{"formula": "GeNi4Si3Zr4", "sg": "Pm", "case": "same cell size and shape as Ti4Ni4GeSi3", "xc": "PBEsol", "density of states within about 0.4 eV of the Fermi level [states/eV per atom]": 0.425}
{"formula": "Al4TiC4", "sg": "P-3m1", "case": "+3% uniaxial strain along [1-100]", "xc": "PBE", "density of states within about 0.4 eV of the Fermi level [states/eV per atom]": 0.147, "energy relative to the unstrained cell [meV/atom]": 8.216, "uniaxial stress, positive in tension [GPa]": 7.989}
{"formula": "Hf2Se3Te", "sg": "P-3m1", "case": "P-3m1 chemical order, 25% hetero-pairs", "xc": "rev-vdW-DF2", "density of states within about 0.4 eV of the Fermi level [states/eV per atom]": 0.175}
{"formula": "ZrHf3Si4", "sg": "Pm", "xc": "LDA", "density of states within about 0.4 eV of the Fermi level [states/eV per atom]": 0.285}
{"formula": "C2NbTa", "sg": "R-3m", "xc": "RPBE", "density of states within about 0.4 eV of the Fermi level [states/eV per atom]": 0.320}
{"formula": "Ge2BiIn3Se8", "sg": "C222", "xc": "LAK", "density of states within about 0.4 eV of the Fermi level [states/eV per atom]": 0.168}
{"formula": "CN3Ti8", "sg": "C222", "case": "at 12 GPa", "xc": "PBEsol", "density of states within about 0.4 eV of the Fermi level [states/eV per atom]": 0.489}
{"formula": "AgCo", "sg": "P-6m2", "case": "NSP calculation", "xc": "SCAN", "remark": "doubtful", "density of states within about 0.4 eV of the Fermi level [states/eV per atom]": 1.927}
{"formula": "CNb3O2", "sg": "P-3m1", "case": "same cell size and shape as Nb3CN2", "xc": "LDA", "density of states within about 0.4 eV of the Fermi level [states/eV per atom]": 0.569}
{"formula": "O8Ti2VW", "sg": "Pmmm", "xc": "SCAN", "density of states within about 0.4 eV of the Fermi level [states/eV per atom]": 0.373, "spin polarisation near the Fermi level [%]": 67.08, "largest spin moment on one atom [μB]": 1.392}
{"formula": "Na2O3Ru", "sg": "C2/m", "xc": "r²SCAN", "density of states within about 0.4 eV of the Fermi level [states/eV per atom]": 0.300, "spin polarisation near the Fermi level [%]": -97.45, "largest spin moment on one atom [μB]": 1.450}
{"formula": "beta-Ta", "sg": "P42/mnm", "xc": "PBE", "density of states within about 0.4 eV of the Fermi level [states/eV per atom]": 0.863}
{"formula": "Se4SnW", "sg": "Pmn2_1", "case": "at 2 GPa", "xc": "LDA", "density of states within about 0.4 eV of the Fermi level [states/eV per atom]": 0.432}
{"formula": "LaSb2", "sg": "Cmce", "xc": "PBE+D3(BJ)", "remark": "doubtful", "density of states within about 0.4 eV of the Fermi level [states/eV per atom]": 0.387}
{"formula": "AsFe2Li2P", "sg": "P4mm", "case": "NSP calculation", "xc": "LAK", "density of states within about 0.4 eV of the Fermi level [states/eV per atom]": 0.476}
{"formula": "Al3Te4", "sg": "Fd-3m", "xc": "r²SCAN", "density of states within about 0.4 eV of the Fermi level [states/eV per atom]": 0.262}
{"formula": "As3Nb2P5W2", "sg": "Cm", "case": "uniaxial [010] strain of +2%", "xc": "PBEsol", "remark": "doubtful: the average over energy may be far from the value at the Fermi level itself, and can even change the other way", "density of states within about 0.4 eV of the Fermi level [states/eV per atom]": 0.306}
{"formula": "C2Ge4Si5Zr", "sg": "Pm", "xc": "LAK", "remark": "doubtful", "density of states within about 0.4 eV of the Fermi level [states/eV per atom]": 0.107}
{"formula": "312 MAX phase C2GeTi3", "case": "uniaxial [1-100] strain of -1%", "xc": "PBE", "density of states within about 0.4 eV of the Fermi level [states/eV per atom]": 0.307}
{"formula": "C8NbTa5V2", "sg": "P2/m", "case": "uniaxial [100] strain of +0.5%", "xc": "r²SCAN", "density of states within about 0.4 eV of the Fermi level [states/eV per atom]": 0.373, "energy relative to the unstrained cell [meV/atom]": 0.440, "uniaxial stress, positive in tension [GPa]": 2.706}
{"formula": "C6HfMo3Ta2", "sg": "Pm", "case": "+1.8% shear deformation between [001] and [010]", "xc": "PBEsol", "density of states within about 0.4 eV of the Fermi level [states/eV per atom]": 0.399, "energy relative to the unstrained cell [meV/atom]": 2.185, "shear stress [GPa]": 3.546}
{"formula": "O8W3", "sg": "Cmmm", "case": "(001)-plane biaxial strain: +0.75%", "xc": "PBE", "density of states within about 0.4 eV of the Fermi level [states/eV per atom]": 0.330, "energy relative to the unstrained cell [meV/atom]": 2.596, "mean in-plane stress, positive in tension [GPa]": 4.899}
{"formula": "C14 Laves phase Fe2Ti", "xc": "PBE", "remark": "doubtful", "density of states within about 0.4 eV of the Fermi level [states/eV per atom]": 1.136, "spin polarisation near the Fermi level [%]": -8.34, "largest spin moment on one atom [μB]": 1.671, "observed": "ordered moment = 1.4 μB (for Fe, the largest, on the 6h site, at 4 K)"}
{"formula": "Co4NiSi10", "sg": "R-3m", "case": "(10-10)-plane biaxial strain: +0.8%", "xc": "LDA", "density of states within about 0.4 eV of the Fermi level [states/eV per atom]": 0.276, "energy relative to the unstrained cell [meV/atom]": 1.569, "mean in-plane stress, positive in tension [GPa]": 2.522}
{"formula": "B6Fe3IrNi2", "sg": "Amm2", "xc": "PBE", "density of states within about 0.4 eV of the Fermi level [states/eV per atom]": 0.483, "spin polarisation near the Fermi level [%]": -10.76, "largest spin moment on one atom [μB]": 1.202}
{"formula": "TaNb3O8", "sg": "C2/m", "case": "at 5 GPa", "xc": "BLYP", "density of states within about 0.4 eV of the Fermi level [states/eV per atom]": 0.512}
{"formula": "Ti3P-type Nb3Si", "xc": "r²SCAN", "density of states within about 0.4 eV of the Fermi level [states/eV per atom]": 0.653}
{"formula": "C3Ge3Pb2Si4", "sg": "P3m1", "case": "at 1 GPa", "xc": "rev-vdW-DF2", "density of states within about 0.4 eV of the Fermi level [states/eV per atom]": 0.219}
{"formula": "Mo2N8NbTaZr4", "sg": "Fmm2", "case": "(001)-plane biaxial strain: +3%", "xc": "PBE", "density of states within about 0.4 eV of the Fermi level [states/eV per atom]": 0.357}
{"formula": "Nb2O9Pb3Zr", "sg": "Cm", "xc": "PBE", "density of states within about 0.4 eV of the Fermi level [states/eV per atom]": 0.297}
{"formula": "S4SnTi", "sg": "P2/m", "xc": "rVV10", "density of states within about 0.4 eV of the Fermi level [states/eV per atom]": 0.213}
{"formula": "Mo3STe7W", "sg": "Pm", "case": "+2.25% shear deformation between [010] and [001]", "xc": "r2SCAN+D3(BJ)", "density of states within about 0.4 eV of the Fermi level [states/eV per atom]": 0.282, "energy relative to the unstrained cell [meV/atom]": 0.912, "shear stress [GPa]": 0.518}